Simulation summary

r2SCAN meta-GGA run on LaBe13 (Fm-3c) finished: atomic volume = 10.1 Å3/atom
r2SCAN meta-GGA run on Ba12Cu6Al (Im-3) finished: atomic volume = 39.5 Å3/atom
r2SCAN meta-GGA run on AgInMoO5 (C2/c) finished: atomic volume = 14.9 Å3/atom
r2SCAN meta-GGA run on GdSeF (P4/nmm) finished: atomic volume = 18.3 Å3/atom
r2SCAN meta-GGA run on Sc5HfAl2 (Pbam) finished: atomic volume = 21.5 Å3/atom
r²SCAN+U run on Sr3Mn2NbO9 (P-3m1) finished: atomic volume = 12.0 Å3/atom
r²SCAN+rVV10 run on BaPb2S3 (Immm) finished: atomic volume = 28.3 Å3/atom
r²SCAN+rVV10 run on Cs6HBr2Cl3 (C2/m) finished: atomic volume = 42.2 Å3/atom
r2SCAN meta-GGA run on TaPd5Cu2 (I4/mmm) finished: atomic volume = 14.2 Å3/atom
r2SCAN meta-GGA run on La2Ag2Sn3 (Cmcm) finished: atomic volume = 26.4 Å3/atom
r²SCAN+rVV10 run on Sr2Pd3AuBi4 (P-4m2) finished: atomic volume = 25.7 Å3/atom
r²SCAN+rVV10 run on C6H8Li2O4 (P-1) finished: atomic volume = 8.7 Å3/atom [experiment: volume 9.01 Å³/atom (120 K, diffraction)]
r²SCAN+U run on CdMnTeO6 (P-31c) finished: atomic volume = 11.9 Å3/atom
r²SCAN+U run on NaMnVO4 (Cmcm) finished: atomic volume = 12.4 Å3/atom [experiment: NaMnVO4 (Pnma): volume 12.49 Å³/atom (293 K, diffraction)]
r2SCAN meta-GGA run on SrPdGaAl (R3m) finished: atomic volume = 23.0 Å3/atom
r2SCAN meta-GGA run on Ba2Cu3O6 (Fmmm) finished: atomic volume = 15.3 Å3/atom
r2SCAN meta-GGA run on BaAg4In6 (P-6m2) finished: atomic volume = 23.9 Å3/atom
r2SCAN meta-GGA run on Sr2Cu2Au (C2/m) finished: atomic volume = 25.6 Å3/atom
r2SCAN meta-GGA run on NbZn12 (I4/mmm) finished: atomic volume = 14.2 Å3/atom
r²SCAN+rVV10 run on K4H3Cl (Cmmm) finished: atomic volume = 24.8 Å3/atom
r2SCAN meta-GGA run on SrCu2AlS4 (I-42m) finished: atomic volume = 19.7 Å3/atom
r²SCAN+U run on Mg2Cr2O7 (C2/m) finished: atomic volume = 11.7 Å3/atom
r2SCAN meta-GGA run on β-NaSn finished: atomic volume = 29.7 Å3/atom [experiment: volume 29.73 Å³/atom (diffraction)]
r²SCAN+rVV10 run on C14H8Cl2FeN5S2 (P-1) finished: atomic volume = 12.8 Å3/atom